First-principles data

When the (0001) surface plane of B$_3$S$_3$Cl$_3$ (P6$_3$/m) is calculated with r2SCAN+rVV10, the ionization potential (IP) is 7.28 eV.
When the (10$\bar{1}$) surface plane of Li$_3$Ca$_2$PN$_4$ (P2$_1$) is calculated with r²SCAN, the ionization potential (IP) is 2.06 eV.
We ran r2SCAN+rVV10 on the (110) surface plane of Sb$_4$Si$_3$O$_{12}$ (I$\bar{4}$3d) and found that its ionization potential (IP) is 6.46 eV.
We ran r²SCAN on the (001) surface plane of Pa$_2$GeO$_6$ (P$\bar{1}$) and found that its ionization potential (IP) is 6.19 eV.
When the (001) surface of CuIn3P2S2 (P-4m2) is calculated with r²SCAN, the ionization potential (IP) is 6.29 eV.
We ran r²SCAN on the (0001) surface plane of RbNb$_3$Mo$_2$O$_{14}$ (R$\bar{3}$m) and found that its ionization potential (IP) is 6.05 eV.
When the (100) surface plane of K$_2$AgSbS$_3$ (P2$_1$3) is calculated with r2SCAN+rVV10, the ionization potential (IP) is 4.67 eV.
We ran r2SCAN+rVV10 on the (100) surface of α-GeSe (Pnma) and found that its ionization potential (IP) is 4.99 eV. Measurements on it find an ionisation energy of 5.12 eV (orthorhombic layered, (100) face, UPS).
When the (001) surface plane of orthorhombic PdSe$_2$ (Pbca) is calculated with r2SCAN+rVV10, the ionization potential (IP) is 4.96 eV.
When the (0001) surface of Mg2SnI6 (P-31m) is calculated with r2SCAN+rVV10, the ionization potential (IP) is 5.88 eV.
We ran r²SCAN on the (310) surface plane of Aurivillius-phase Bi$_2$W$_2$O$_9$ (Pbcn) and found that its ionization potential (IP) is 7.32 eV.
When the (010) surface plane of CuAlS$_2$ (Pna2$_1$) is calculated with r2SCAN+rVV10, the ionization potential (IP) is 5.64 eV.
We ran r²SCAN on the (201) surface plane of Cd$_2$TiGeO$_6$ (P2$_1$/c) and found that its ionization potential (IP) is 7.13 eV.
When the (10-1) surface of K6Bi2O (C2/c) is calculated with r2SCAN+rVV10, the ionization potential (IP) is 1.83 eV.
When the (110) surface of YSF (P213) is calculated with r2SCAN+rVV10, the ionization potential (IP) is 6.08 eV.
We ran r²SCAN on the (100) surface plane of θ-Al$_2$O$_3$ (C2/m) and found that its ionization potential (IP) is 7.11 eV.
We ran r²SCAN on the (112) surface of Pb2CdS2F2 (P42/nmc) and found that its ionization potential (IP) is 5.42 eV.
When the (3$\bar{1}$$\bar{2}$1) surface plane of Sr$_6$MgTh$_6$F$_{30}$ (R$\bar{3}$) is calculated with r2SCAN+rVV10, the ionization potential (IP) is 2.65 eV.
We ran r²SCAN on the (10$\bar{1}$1) surface plane of SrW$_6$O$_{12}$ (R$\bar{3}$) and found that its ionization potential (IP) is 4.85 eV.
We ran r2SCAN+U on the (010) surface plane of GeMoO$_4$ (Cmmm) and found that its ionization potential (IP) is 6.00 eV.
We ran r2SCAN+U on the (110) surface plane of trippkeite (CuAs$_2$O$_4$) and found that its ionization potential (IP) is 6.35 eV.
When the (01$\bar{1}$2) surface plane of delafossite CuAlO$_2$ (R$\bar{3}$m) is calculated with r2SCAN+U, the ionization potential (IP) is 5.29 eV.
We ran r2SCAN+U on the (001) surface plane of WO$_2$ (Pbcn) and found that its ionization potential (IP) is 5.30 eV.
When the (01$\bar{1}$2) surface plane of Sr$_3$As$_2$O$_6$ (R$\bar{3}$c) is calculated with r²SCAN, the ionization potential (IP) is 5.44 eV.
We ran r2SCAN+rVV10 on the (001) surface plane of tetragonal DyOCl (remark: 4f levels left out) and found that its ionization potential (IP) is 7.77 eV.
When the (10$\bar{1}$4) surface plane of YAlO$_3$ (R$\bar{3}$c) is calculated with r²SCAN, the ionization potential (IP) is 6.74 eV.
When the (11$\bar{2}$0) surface plane of AlSb (P6$_3$mc) is calculated with r²SCAN, the ionization potential (IP) is 5.16 eV. Measurements on AlSb (F-43m) find an ionisation energy of 5.2 eV.
When the (0001) surface plane of In$_3$Si$_4$S$_3$ (P$\bar{3}$m1) is calculated with r2SCAN+rVV10, the ionization potential (IP) is 5.85 eV.
When the (111) surface plane of RbAlO$_2$ (Fd$\bar{3}$m) is calculated with r²SCAN, the ionization potential (IP) is 3.17 eV.
We ran r²SCAN on the (011) surface of SrV2O5 (Pmmn) and found that its ionization potential (IP) is 3.94 eV.
We ran r²SCAN on the (01$\bar{1}$2) surface plane of LuAlF$_6$ (R$\bar{3}$) and found that its ionization potential (IP) is 9.85 eV.
When the (010) surface plane of ScAl$_3$N$_4$ (Cm) is calculated with r²SCAN, the ionization potential (IP) is 5.01 eV.